ordered SnZr0.5Ti0.5O3 (space group Pmm2, no. 25) by r2SCAN => lowest optical phonon at the zone centre (negative if imaginary) -70.69 cm⁻¹
α-Ti3C2Si by PET-OMAD-S (machine-learned potential) => shear modulus (Hill average) 132.0 GPa, Young's modulus (Hill average) 318.8 GPa, elastic constant C11 332.8 GPa, elastic constant C12 101.0 GPa, elastic constant C13 106.7 GPa, elastic constant C33 340.0 GPa; vs observed: shear modulus 144 GPa (polycrystal, 298 K, resonant ultrasound spectroscopy), Young's modulus 320 GPa (312 MAX phase, ceramic, approximate)
potassium scandium lead sulfide KScPb2S6 (space group Amm2, no. 38) by r2SCAN => density 3.671 g/cm³, mean distance to the nearest neighbour 2.447 Å, lattice constant a 11.32 Å, lattice constant b 5.240 Å, lattice constant c 10.54 Å, mean distance from the S site to its first shell of neighbours 2.614 Å
Ni2GeO4F2 (space group Pnma, no. 62) by CHGNet 0.3.0 (machine-learned potential) => volume 11.1 Å³ per atom
ordered Si0.5Sn0.5 (space group P-3m1, no. 164) by BLYP => density of states within about 0.2 eV of the Fermi level 0.286 states/eV per atom, mean Fermi velocity 4.146 10⁵ m/s
15R-ZnS (space group R3m, no. 160), 9 GPa by HSE06 => computed band gap 3.95 eV; vs observed: ZnS (zincblende, F-43m) at ambient pressure: band gap 3.68 eV (300 K)
AsTaO4 (space group Cmmm, no. 65) by PBEsol => formation energy -2.04 eV per atom
niobium tungsten oxide NbWO4 (space group Cmmm, no. 65) by LDA => lattice constant a 6.942 Å, lattice constant b 6.998 Å, lattice constant c 2.753 Å, density 8.462 g/cm³, mean distance to the nearest neighbour 1.980 Å, shortest distance from W to its first shell of neighbours 1.948 Å
B2 AgMg (space group Pm-3m, no. 221) by PET-OMat-S (machine-learned potential) => bulk modulus 62 GPa; vs observed: bulk modulus 66 GPa
SnGeSSe3 (space group P3m1) by RPBE+D3 => computed smallest direct gap 0.633 eV
ordered Ge0.5Si0.5O2 (space group C2, no. 5), (001) in-plane biaxial strain of -3.6%, no out-of-plane cell relaxation by rigid-ion Morse (force field) => energy relative to the unstrained cell 11.12 meV/atom, mean in-plane stress, positive in tension -2.141 GPa
Ge2Sc2Te5 (space group P-3m1), P-3m1 order with 14% unlike pairs by optB88-vdW (remark: doubtful: it includes the strain energy of another functional's geometry) => formation energy -0.73 eV per atom
InBN2 (space group P-6m2, no. 187) by vdW-DF-C09 (remark: doubtful: it relaxed to a cell whose proportions differ from the given one's by over 8%) => formation energy 0.81 eV per atom
Ru4CoNiAl6 (space group Cmmm), -1% biaxial strain in the (001) plane by PBEsol => longest distance from Ni to its first shell of neighbours 3.022 Å, strain normal to the (001) plane 0.947 %
rutile TiO2 (space group P42/mnm), +3% uniaxial strain along [001], other dimensions held by PBEsol => energy relative to the unstrained cell 13.16 meV/atom, uniaxial stress, positive in tension 13.58 GPa
NbN (space group Fm-3m) by AM05 => density of states within about 0.2 eV of the Fermi level 0.435 states/eV per atom, mean Fermi velocity 9.010 10⁵ m/s
HfZrO4 (space group P-4m2), -0.75% biaxial strain in the (001) plane by HSE06@PBE => computed smallest direct gap 6.408 eV
ordered Sn0.2Si0.8C (space group I-4m2, no. 119), +5.4% shear deformation between [100] and [001] by PBE+D3(BJ) => computed band gap 1.01 eV
lead tantalum oxide Pb3Ta2O8 (space group C2, no. 5) by mBJ => electron effective mass 0.88 electron masses
SrPr2Ni2O7 (space group Cmcm) by PBE+U => formation energy -2.54 eV per atom
tantalum tungsten niobium phosphide TaWNb2P4 (space group Amm2, no. 38), constrained to the TaWMo2P4 lattice by r2SCAN => computed band gap 0.00 eV
ordered Sr0.5Ba0.5RuO3 (space group Fm-3m, no. 225), (001)-plane biaxial strain: -3% by PBE => density of states within about 0.2 eV of the Fermi level 0.707 states/eV per atom, spin polarisation near the Fermi level 12.18 %, energy relative to the unstrained cell 25.48 meV/atom, mean in-plane stress, positive in tension -8.825 GPa
intermetallic AgSn (space group R-3m, no. 166), constrained to the AgAl lattice by r2SCAN => density of states within about 0.2 eV of the Fermi level 0.284 states/eV per atom
lithium chromium sulfide Li3CrS4 (space group P-43m, no. 215) by PBEsol => magnetic moment 0.12 μB per atom
ordered BaZr0.5Ti0.5O3 (space group P4mm, no. 99) by LDA => volume 13.3 Å³ per atom
ZnSnO2 (space group P4/nmm) by PBE+D3(BJ) => density 6.048 g/cm³, mean distance to the nearest neighbour 2.079 Å, lattice constant a 3.885 Å, lattice constant c 7.862 Å, mean distance from the Zn site to its 4 nearest neighbours 2.021 Å
ordered ReSe0.5Te1.5 (space group P3m1, no. 156) by LDA => computed band gap 0.00 eV
ε-GaTe (space group P-6m2, no. 187) by CHGNet 0.3.0+D3(BJ) (machine-learned potential) (remark: without LO-TO splitting) => highest zone-center phonon 189 cm⁻¹; vs observed: GaTe (monoclinic, C2/m): highest zone-centre phonon 283.8 cm⁻¹ (angle-resolved polarized Raman)
yttrium manganese thallium oxide YMnTlO4 (space group P4/nmm, no. 129) by PBE+U => formation energy -2.37 eV per atom
ordered Hf0.5Ti0.5Ge (space group Pmma, no. 51) by PET-OMAD-S (machine-learned potential) => lowest optical phonon at the zone centre (negative if imaginary) 45.20 cm⁻¹
pyrochlore Ta2Cd2O7, (001)-plane biaxial strain: +1.5% by CHGNet 0.3.0 (machine-learned potential) => energy relative to the unstrained cell 4.785 meV/atom, mean in-plane stress, positive in tension 3.800 GPa
InKClBr (space group P4mm, no. 99) by MACE-MPA-0 (machine-learned potential) => volume 30.9 Å³ per atom